Simulation summary

SnSiO4 (space group I41/a) was studied in CHGNet 0.3.0 (machine-learned potential), where its atomic volume equals 10 Å3/atom.

Within DFT (PBEsol), KAlSiO₄ (space group P31c, #159) (-2% isotropic strain within the (0001) plane) is found to have an atomic volume of 14 Å3/atom. Experimentally, unstrained KAlSiO4 (P31c) has a volume of 14.32 Å³/atom (diffraction).

Within Stillinger-Weber (force field), CdHgSeTe (space group P3m1, #156) is found to have an atomic volume of 31 Å3/atom.

Within DFT (PBEsol), monoclinic dilithium carbonate (+2.4% isotropic strain within the (001) plane) is found to have an atomic volume of 10 Å3/atom. When unstrained Li2CO3 (C2/c) is measured, the volume is 9.73 Å³/atom (diffraction).

BaSrRuO₄ (space group I4mm, #107) (-1.5% isotropic strain within the (001) plane) was studied in DFT (PBE), where its atomic volume equals 15 Å3/atom.

TaNb₂VO₁₀ (space group Pm, #6) was studied in PET-OMAD-S+D3(BJ) (machine-learned potential), where its atomic volume equals 11 Å3/atom.

Within PET-MAD-S 1.6 (machine-learned potential), HfTa2C3 (space group I4/mmm) is found to have an atomic volume of 11 Å3/atom.

Within DFT (LDA), YSnPI₂ (space group P6̄m2, #187) (P = 6 GPa) is found to have an atomic volume of 32 Å3/atom.

Within SevenNet-l3i5 (machine-learned potential), B2AlN3 (space group Imm2) is found to have an atomic volume of 7 Å3/atom.

InVNbO6 (space group P42nm) was studied in PBE+U, where its atomic volume equals 12 Å3/atom.

Zr₄AlN₃ (space group P6₃/mmc, #194) was studied in DFT (PBEsol), where its atomic volume equals 14 Å3/atom.

trigonal elemental selenium (space group P3₂21, #154) (-0.8% isotropic strain within the (101̄0) plane) was studied in PBE+D3(BJ), where its atomic volume equals 24 Å3/atom. When unstrained Se (P3221) is measured, the volume is 27.10 Å³/atom (diffraction).

InGaS2 (space group P-6m2) was studied in DFT (LDA), where its atomic volume equals 23 Å3/atom.

Within MACE-MPA-0 (machine-learned potential), BiLuO₃ (space group P3m1, #156) is found to have an atomic volume of 14 Å3/atom.

Within PBE+D3(BJ), ordered W₀.₇₅Mo₀.₂₅Te₂ (space group Pm, #6) is found to have an atomic volume of 25 Å3/atom.

Within MACE-MPA-0 (machine-learned potential), TaO2Br (space group P4/mmm) is found to have an atomic volume of 20 Å3/atom.

Within DFT (PBEsol), SrFCl (space group P63/mmc) is found to have an atomic volume of 20 Å3/atom. Experiment gives SrFCl (P4/nmm) a volume of 19.74 Å³/atom (diffraction).

Ru₃SiGe₄ (space group P3m1, #156) (-2.25% isotropic strain within the (0001) plane) was studied in DFT (PBEsol), where its atomic volume equals 17 Å3/atom.

CuAu-ordered AlInAs2 (space group P-4m2) (-1.2% biaxial strain in the (001) plane) was studied in MACE-MPA-0 (machine-learned potential), where its atomic volume equals 26 Å3/atom.

Ti₃Co₂Ni₂Si₅ (space group Pmm2, #25) (+1% isotropic strain within the (001) plane) was studied in MACE-MPA-0 (machine-learned potential), where its atomic volume equals 14 Å3/atom.

Within DFT (PBE), Ca₃SbVO₇ (space group I4mm, #107) is found to have an atomic volume of 13 Å3/atom.

HfSiC₂ (space group P6₃mc, #186) was studied in DFT (PBEsol), where its atomic volume equals 13 Å3/atom.

YAl₅N₆ (space group P2/m, #10) was studied in PET-OMAD-S (machine-learned potential), where its atomic volume equals 9 Å3/atom.

AgZrS₂ (space group R3m, #160) was studied in DFT (PBEsol), where its atomic volume equals 19 Å3/atom.